We ran GFN1-xTB (tight binding) on ordered Hf₀.₂Ti₀.₈N [I4/m] and found that its atomic volume is 9.3 Å^3/atom.

When Zn₂Mg₂Se₃Te [Cm] is calculated with PET-MAD-S 1.6 (machine-learned potential), the lowest Γ-point phonon frequency excluding acoustic modes (imaginary reported as negative) is 48.62 cm⁻¹.

We ran DFT (PBEsol) on Mo₂WTa₂C₅ [P3m1] and found that its electronic density of states near the Fermi level (within about 0.2 eV) is 0.409 states/eV per atom.

When wurtzite ZnSe [P63mc] is calculated with Stillinger-Weber (force field), the atomic volume is 22.8 Å^3/atom. In experiments on it, the volume is 22.39 Å³/atom (diffraction).

When TiZr₂HfO₈ [I-4] (uniaxially strained by -1% along [110]) is calculated with DFT (PBEsol), the c is 10.36 Å, the mass per unit volume is 6.840 g/cm³, the mean NN distance is 1.974 Å, the minimum first-shell distance around Hf is 2.036 Å, the maximum first-shell bond length around hafnium is 2.052 Å and the mean transverse strain ε_trans is 0.519 %.

We ran DFT-LDA on a sheet of InTe (-1% biaxial strain in its plane) and found that its lowest Γ-point phonon frequency excluding acoustic modes (imaginary reported as negative) is 31.48 cm⁻¹.

When wurtzite GaN (keeping the AlN lattice) is calculated with hybrid DFT (HSE06), the theoretical smallest valence-to-conduction band gap at the same k-point is 3.881 eV. As measured, unstrained GaN (hexagonal, P63mc) has a band gap of 3.5 eV (0 K).

When Mo₂TlScO₈ [P-3m1] (uniaxially strained by +2.4% along [0001]) is calculated with DFT (PBEsol), the atomic volume is 18.2 Å^3/atom.

We ran DFT (PBEsol) on zinc-blende CuCl (initial structure: zinc blende) and found that its mass per unit volume is 4.443 g/cm³, its mean NN distance is 2.291 Å, its unit-cell edge length a is 5.290 Å and its shortest distance between copper and a neighbouring atom is 2.291 Å. As measured, CuCl (F-43m) has a density of 4.14 g/cm³ (cubic, 298 K) and a = 5.41 Å (zincblende (B3), 298 K).

When BaLi₄N₂ [I4₁/amd] is calculated with PBE+D3(BJ), the electron effective mass m* is 0.30 m_e.

When ordered AlP₀.₅As₀.₅ [P3m1] is calculated with GFN1-xTB (tight binding), the compression modulus is 69 GPa.

We ran DFT (PBEsol) on LaZnSn [Ima2] and found that its atomic volume is 25.1 Å^3/atom.

When ε-SnCu₃ [Pmmn] is calculated with BLYP, the atomic volume is 15.7 Å^3/atom. Experimentally, it has a volume of 14.05 Å³/atom (diffraction).

We ran SCAN on NbTa3O8 [C2/m] and found that its theoretical bandgap energy is 0.00 eV.

When Ge6C5 [C2/m] is calculated with DFT (PBEsol), the mass per unit volume is 6.474 g/cm³, the mean NN distance is 2.118 Å, the unit-cell edge length a is 5.444 Å, the unit-cell parameter b is 9.214 Å, the c is 5.429 Å and the cell angle beta (conventional cell) is 110.9 degrees.

When NaCl-type YSb is calculated with DFT (PBEsol), the m.p. is 2209 K, the VRH Poisson's ratio is 0.259, the longitudinal wave speed c_L in a polycrystal is 4.353 km/s, the polycrystalline transverse sound velocity is 2.485 km/s, the Debye temperature Θ_D from the average sound velocity is 268.7 K and the average electron speed at the Fermi level is 7.388 10⁵ m/s. As measured, YSb (Fm-3m) has a melting point of 2583 K (congruent melting).

We ran DFT (PBE) on Cu3Au-type Ag₃Au (keeping the MgAg₃ lattice) and found that its compression modulus is 95 GPa.

When rock-salt RbCl (keeping the KCl lattice) is calculated with RPBE, the theoretical bandgap energy is 5.35 eV. In the lab, unstrained RbCl (NaCl type, Fm-3m) shows a band gap of 8.2 eV.

We ran DFT (PBEsol) on MnFe2NiB2 [Fmm2] (+5.4% shear strain between [100] and [010]) and found that its theoretical bandgap energy is 0.00 eV.

When Tl₂Te₅ [I4/m] ((110) biaxial strain, ε = -1.6%) is calculated with PET-OMat-S+D3(BJ) (machine-learned potential), the E(ε) − E(0) is 2.655 meV per atom and the half-trace of the in-plane stress tensor (compression negative) is -0.805 GPa.

We ran MACE-MPA-0 (machine-learned potential) on ZrTaBa₂O₆ [P4/mmm] and found that its atomic volume is 14.8 Å^3/atom.

We ran PET-OMAD-S (machine-learned potential) on Ga₃In₃AsSb₅ [Cm] (remark: without LO-TO splitting) and found that its top zone-centre optical mode is 231 cm⁻¹.

When NbMo2 [I4/mmm] is calculated with SevenNet-0 (machine-learned potential), the E_f is -0.15 eV per atom.

When NiPtFePd [Pmmm] is calculated with DFT-LDA, the magnetic moment is 1.09 μB/atom.